As measured, BaTiO3 (P4mm) at ambient pressure has a volume of 12.81 Å³/atom (298 K, diffraction). PBE predicts that tetragonal BaTiO3 (P4mm) (at 7.5 GPa) has an average volume per atom of 12.7 A^3/atom.

PBEsol predicts that PtNiGeSi (P21/m) has an average volume per atom of 14.1 A^3/atom.

MACE-MPA-0 (machine-learned potential) gives In6GeS (No. 187) an average volume per atom of 31.0 A^3/atom.

Experimentally, unstrained CsCl (Pm-3m) has a volume of 34.84 Å³/atom (diffraction). PBE predicts that cesium chloride (CsCl) (No. 221) (under biaxial strain of -1.5% in the (110) plane) has an average volume per atom of 36.3 A^3/atom.